When SrC2 (I4/mmm) is measured, the volume is 19.09 Å³/atom (diffraction). Calculations on tetragonal SrC2 in I4/mmm with MACE-MPA-0 (machine-learned potential) yield a V/N of 18.9 A^3/atom.
Calculations on δ-molybdenum mononitride in P6₃mc (biaxially strained by -1% in the (0001) plane) with GGA-PBE yield an E_strain of 4.181 meV/atom and a half-trace of the in-plane stress tensor (compression negative) of -6.234 GPa.